Computed values

We ran DFT-r2SCAN on orthorhombic InRh$_5$Hf$_2$ (space group Pbam, No. 55) and found that its bulk modulus B$_0$ is 209 GPa.
We ran r²SCAN+U on orthorhombic nickel orthosilicate (space group Pnma, No. 62) and found that its bulk modulus B$_0$ is 162 GPa. Experimentally, it has a bulk modulus of 163 GPa (olivine, single crystal, 300 K, high-pressure single-crystal XRD).